Computed values

We ran at 0 K, r2SCAN on chalcopyrite BeSnAs2 and found that its maximum r_ij^S is 1.38 pm/V, its maximum clamped electro-optic figure of merit n³r/ε (ε along the field) is 4.20 pm/V and its largest n³r at constant strain is 55.3 pm/V.

We ran DFT (r2SCAN) on KLiBaZnF6 [F-43m] and found that its total magnetic moment per atom is 0.00 μ_B/atom.

When an orthorhombic ZrNbSi(103) slab [Pnma, no. 62] is calculated with DFT (r2SCAN), the vacuum work function is 4.00 eV.

Measurements on PtGe2 (Pnnm) find a volume of 17.39 Å³/atom (diffraction). When PtGe2 [Fm-3m] is calculated with DFT (r2SCAN), the mean atomic volume is 18.1 A^3/atom.

When metallic silver is calculated with DFT (r2SCAN), the r2SCAN resistivity of a square wire of width 8 nm at 300 K, including any spin-orbit correction is 13.4 μΩ cm, the electron transport relaxation time τ_tr at 300 K (Drude model, r2SCAN, incl. any SOC correction) is 31.5 fs, the phonon-limited resistivity at 77 K from the Ziman formula (r2SCAN, including any spin-orbit correction) is 0.34 μΩ cm, the r2SCAN plasma energy including any spin-orbit correction is 9.33 eV, the relative increase in electron-phonon resistivity with temperature at 300 K in r²SCAN (spin-orbit correction included, if any) is 0.348 % per K and the ratio of worst-direction to best-direction resistivity in r2SCAN, after any SOC correction is 1.00.

When Ba5Ta4O15 [P-3m1] is calculated with hybrid DFT (HSE06), the high-frequency relative permittivity is 4.17, the lowest optical phonon frequency at Γ is 62 cm^-1 and the maximum zone-center phonon frequency with LO-TO splitting is 882 cm^-1.

We ran r2SCAN with independent particles and HSE06's gap, at 589 nm on monoclinic Cu2MoO5 [C2/m, no. 12] and found that its Δn at 589 nm (for hν < direct E_g) is 0.079 and its sub-direct-gap refractive index n(589 nm) is 2.24.

When tetragonal NaCaBi2 [P4/mmm, no. 123] is calculated with DFT (r2SCAN), the total magnetic moment per atom is 0.00 μ_B/atom.

We ran r2SCAN, for the best-conducting or the mean polarisation on tetragonal MoGeSi [I4mm, no. 107] (remark: above a zero of ε1 at 0.44 eV that is too damped to count) and found that its energy ħω_pl of the lowest plasma resonance (highest-conductivity or mean polarisation) is 20.49 eV.

When tetragonal CsAcNb2O7 [P4/mmm, no. 123] is calculated with DFT (r2SCAN), the total magnetic moment per atom is 0.00 μ_B/atom.

When A15 trichromium silicide is calculated with r2SCAN, for the best-conducting or the mean polarisation (remark: above a zero of ε1 at 0.59 eV that is too damped to count), the energy ħω_pl of the lowest plasma resonance (highest-conductivity or mean polarisation) is 22.04 eV.

We ran r2SCAN+rVV10 on Hf4C3 [C2/m] and found that its theoretical energy band gap is 0.00 eV.

We ran r2SCAN+rVV10 on melilite-type Na2ZnV2O7 and found that its density is 3.20 g/cm^3, its E_hull (compound itself excluded from the hull) is 19 meV per atom and its cohesive energy is 5.17 eV atom⁻¹.

We ran hybrid DFT (HSE06) on SrIn2P2 [P63/mmc] and found that its theoretical direct gap E_g^dir is 1.02 eV.

We ran r2SCAN+rVV10 on a monoclinic ZnSiAsP(221) slab [Cc, no. 9] and found that its surface formation energy is 1.06 J/m².

We ran DD-r2SCANH with spin-orbit coupling on orthorhombic BiSb3S6 [Pmn2_1, no. 31] and found that its theoretical energy band gap is 1.54 eV.

When Cd6GeO8 [Fm-3m] is calculated with Boltzmann equation in r2SCAN, the fractional contribution of intermode tunnelling to κ_ph at T = 300 K from the phonon Boltzmann equation in r2SCAN is 7.89 %, the κ_L,max/κ_L,min at 300 K (r2SCAN, BTE) is 1.00, the lowest principal lattice thermal conductivity at 300 K from the phonon Boltzmann equation with r2SCAN force constants is 5.01 W/(m·K), the average phonon linewidth-to-frequency ratio at 300 K from the Boltzmann transport equation with r2SCAN is 3.70 % and the isotropic average of the lattice thermal conductivity at 300 K at the r2SCAN level is 5.01 W/(m·K).

We ran PBE0 on tetragonal Zr3SiO8 [I-42m, no. 121] and found that its low-frequency dielectric constant is 20.8.

When a tetragonal Ru4Rh5(411) slab [I4/mmm, no. 139] is calculated with DFT (r2SCAN), the vacuum work function is 4.80 eV.

When tetragonal Ca2HgCdSe4 [I-42m, no. 121] is calculated with r2SCAN+rVV10, the density is 4.64 g/cm^3, the E_hull (compound itself excluded from the hull) is 217 meV per atom and the cohesive energy is 3.35 eV atom⁻¹.

When Rh4GeSb3 [Pm] is calculated with DFT (r2SCAN), the rigidity modulus is 66 GPa and the Young's modulus is 173 GPa.

We ran DFT (r2SCAN) on schafarzikite-type MgSb2O4 and found that its high-frequency relative permittivity is 4.20, its lowest optical phonon frequency at Γ is 57 cm^-1, its maximum zone-center phonon frequency with LO-TO splitting is 751 cm^-1 and its mean infrared-active phonon frequency is 171 cm^-1.

When monoclinic magnesium dititanate [C2/c, no. 15] is calculated with r2SCAN+U (remark: the crystal is unstable), the energy liberated by reaction with solid H2O is 0.19 eV per molecule.

When the (0001) surface of Bi2GeTe4 [R-3m] is calculated with r2SCAN+D4, the E_vac − E_VBM is 5.37 eV.

We ran AMSET without the carriers' screening of phonons (r2SCAN's bands fitted to HSE06's, without spin-orbit coupling) on cubic Na3TeF [Pm-3m, no. 221] (temperature: 900, bands: hse06, carriers: holes, doping: 19) and found that its S (AMSET, p = 10¹⁹ cm⁻³, T = 900 K) is 625 uV/K, its peak thermoelectric power factor (PF) for holes calculated with AMSET at 900 K is 14.5 μW/(cm K²), its (S²σ)_max for hole doping along the highest-PF axis (AMSET, T = 900 K) is 14.5 μW/(cm K²), its p-type power factor anisotropy at 900 K (AMSET, best-axis peak over worst-axis value at the same doping) is 1.0 and its dimensionless figure of merit at 900 K, optimized over hole concentration, for an assumed phonon thermal conductivity is 0.91.

We ran DFT (r2SCAN) on pyrite-type CdS2 and found that its ε_∞ (r2SCAN) is 6.67.

We ran DFT (r2SCAN) on an A15 V3Ge(110) slab and found that its surface formation energy is 2.37 J/m².

When tetragonal Li4IrO5 [I4/m, no. 87] is calculated with DFT (r2SCAN), the density is 5.78 g/cm^3, the E_hull (compound itself excluded from the hull) is 54 meV per atom and the cohesive energy is 4.40 eV atom⁻¹.

When Sc3AlB4 [P-6m2] is calculated with DFT (r2SCAN), the total magnetic moment per atom is 0.00 μ_B/atom.

When rock-salt ScAs [Fm-3m] is calculated with r2SCAN+rVV10, the bulk modulus K is 94 GPa.

When orthorhombic calcium sulphite [Pnma, no. 62] is calculated with DFT (r2SCAN), the total magnetic moment per atom is 0.00 μ_B/atom.

We ran Boltzmann equation in PET-OMat, on a structure that the potential relaxed and DFT didn't on popovite (Cu5O2(AsO4)2) (temperature: 300) and found that its mean ratio of phonon linewidth to phonon frequency at 300 K from the Boltzmann equation with MLIP force constants is 4.97 %, its coherence fraction κ_C/κ_L at 300 K (MLIP, BTE) is 17.81 %, its Γ_4ph/Γ_total of heat-carrying modes (300 K, BTE, ML potential) is 12.8 % and its κ-weighted median phonon MFP (MLIP, BTE, 300 K) is 32.8 nm.